First-principles data

Cs2SnGeBr3Cl3 in Pmmm by DFT (PBEsol) → average distance from Cl to its 2 nearest neighbors 2.701 Å
HfNbC2 in R-3m, (11-20) surface, 8.0 Å film by DFT (PBEsol) → N(E) within ~0.2 eV of EF 0.279 states/eV per atom
rock-salt tin monotelluride in No. 225, neutral Va_Te defect, 32-site supercell by HSEsol → calculated widest DOS gap near the Fermi level EF 0.217 eV, calculated electronic gap between occupied and empty levels 0.217 eV [experiment: undoped SnTe (rock-salt, Fm-3m): band gap = 0.3 eV (0 K, direct)]
magnesium monoxide, (0 0 1) face, 8.5 Å slab by DFT (PBE) → electron affinity 1.7 eV [experiment: MgO (Fm-3m): electron affinity = 1 eV]
Ge2Si2C in No. 8, Bi_Ge defect (next to 4 Ge), 1/12 substitution by DFT (r2SCAN) → N(E) within ~0.4 eV of EF 0.177 states/eV per atom
ordered Sn0.75Si0.25O2 in No. 3 by PBE+D3 (remark: doubtful: it includes the strain energy of another functional's geometry) → formation energy -1.7 eV per atom
HfTiN in Cmmm by r2SCAN+rVV10 → N(E) within ~0.4 eV of EF 0.442 states/eV per atom
wurtzite Si0.5Ge0.5 in No. 186 by DFT (r2SCAN) → calculated VBM–CBM gap 0.7 eV [experiment: Si0.5Ge0.5 (alloy, amorphous): optical gap = 1.43 eV (film, hydrogenated a-Si,Ge:H, about 50 at.% Ge, magnetron sputtered, Tauc plot)]
tetragonal strontium magnesium tungstate, (1 0 0) face, 5.6 Å slab by DFT (r2SCAN) → calculated lowest direct band-gap energy E_dir 3.007 eV [experiment: bulk Sr2MgWO6 (I4/m): optical gap = 3.6 eV (onset of absorption, approximate)]
ordered In0.5Ga0.5P0.25Sb0.75 in No. 160 by DFT (r2SCAN) → N(E) within ~0.4 eV of EF 0.075 states/eV per atom
rhombohedral molybdenum(IV) sulfide, freestanding sheet, 1-layer by r2SCAN+rVV10 → ionization energy 6.2 eV [experiment: MoS2 (2H monolayer, P63/mmc): ionisation energy = 6.02 eV (monolayer, UPS)]
Hf3SnSe2S6, freestanding sheet by hybrid DFT (HSE06) (remark: doubtful: it includes the strain energy of another functional's geometry) → alloy formation energy referenced to the corresponding Sn2SeS3 and Hf2SeS3 sheets 38.89 meV/atom
thallium arsenic selenide in No. 160, neutral As_i defect, pure-element reservoirs, 28-atom supercell by PET-MAD-S 1.6 (machine-learned potential) → defect formation enthalpy ΔHf 1.2 eV
Te2MoO9 in No. 65 by DFT (PBE) → mass density 4.927 g/cc, mean NN distance 1.905 Å, length of lattice vector a 5.399 Å, cell length b 16.19 Å, c-axis lattice parameter 3.818 Å, average distance from Te to its 6 nearest neighbors 1.913 Å
Hf2TaS5Se in Cm, sheet, 1 layer by DFT (LDA) → N(E) within ~0.2 eV of EF 0.300 states/eV per atom
bismuth oxyselenide in No. 139 by DFT (r2SCAN) → formation energy -1.1 eV per atom [experiment: formation enthalpy = -437.7 kJ/mol (298 K, temperature dependence of measured decomposition pressure)]
TiNbP2 in No. 44, (1 0 0) face, 6.6 Å slab by DFT (PBE) → E_surf 2.4 J m⁻²
ordered ZnS0.25Se0.5Te0.25 in No. 156, (11-20) face, 10.0 Å slab by DFT (PBEsol) → E_surf 0.3 J m⁻²
SnSi5C6 in No. 6 by PET-MAD-S 1.6 (machine-learned potential) → isotropic aggregate VS 6.208 km s⁻¹, θD from the mean sound velocity 909.2 K
Fe4Ni in No. 87 by EAM (force field) → V/N 12 Å³/atom
PbSi3C4 in No. 25, neutral Va_Pb defect, pure-element reservoirs, 32-atom supercell by PET-OMat-S+D3(BJ) (machine-learned potential) → defect formation enthalpy ΔHf 2.4 eV
aluminium oxide in No. 160, (11-20) face, 6.0 Å slab by HSE06@PBE → ionization energy 8.1 eV
gamma-indium(II) selenide in No. 160, freestanding sheet, layer count 3 by hybrid DFT (HSE06) → calculated VBM–CBM gap 1.5 eV [experiment: InSe (gamma, layered, R3m): optical gap = 1.9 eV (few layers, 2 layers, photoluminescence)]
Tl3SbS3 in R3m by DFT (PBE) → hole effective mass mh* harmonically averaged over directions 0.512 m₀ [experiment: hole mass = 0.88 m_e (heavy holes, 10 K, from exciton line shapes in wavelength-modulated reflection)]
pyrite-type HAlO2, (0 0 1) face, 7.1 Å slab by MACE-MPA-0 (machine-learned potential) → E_surf 0.7 J m⁻² [experiment: HAlO2 (boehmite, Cmcm): mean surface energy = 0.5 J/m²]
La3Mg, (111)-oriented film, thickness ≈ 12 Å, Ag substituted for the outermost La by DFT (PBEsol) → mean NN distance 3.007 Å, geometric thickness (center to center of the outermost atoms) 8.218 Å, nearest-neighbour distance from a substitution site to the rest of the slab 2.816 Å
InAlTe2 in R-3m, neutral In-on-Al antisite, 28-atom cell, from the pure elements by PET-OMAD-S (machine-learned potential) → defect formation enthalpy ΔHf 0.2 eV
LiPdGa2 in Fm-3m by DFT (r2SCAN) → N(E) within ~0.4 eV of EF 0.216 states/eV per atom
samarium oxide chloride in No. 129, (1 0 0) face, 3.9 Å slab by DFT (PBEsol) → mean NN distance 2.403 Å, distance between the top and bottom atomic planes of the slab 3.001 Å, smallest interatomic separation 2.188 Å
thallous iodide in No. 139, neutral Va_I defect, (001)-oriented, in-plane biaxial strain of +1%, supercell size 32 atoms by DFT (PBE) → mean outward displacement of first-shell atoms from the defect site 0.112 Å, largest host-atom relaxation distance 0.121 Å
K3TaNbSbO9 in No. 38 by MACE-MPA-0 (machine-learned potential) → V/N 13 Å³/atom
ordered Hf0.5Zr0.5CuSi2 in No. 99 by DFT (PBE) → V/N 15 Å³/atom